PtSi (Fm-3m) was studied in PET-OMAD-S (machine-learned potential), where its volume per atom equals 16 Å3/atom. When PtSi (Pnma) is measured, the volume is 14.95 Å³/atom (diffraction).

SnBi2MgO6 (No. 146) was studied in MACE-MPA-0 (machine-learned potential), where its lowest Γ-point phonon frequency excluding acoustic modes (imaginary reported as negative) equals 74.71 1/cm.

Within r²SCAN, YNbO4 (yttrium orthoniobate) (No. 4) ((001) biaxial strain, ε = -1%) is found to have a volume per atom of 12 Å3/atom. In the lab, unstrained YNbO4 (C2/c) shows a volume of 12.36 Å³/atom (diffraction).

Within r²SCAN, SnGe2SiO8 (No. 44) is found to have a computed minimum vertical band gap of 2.598 eV.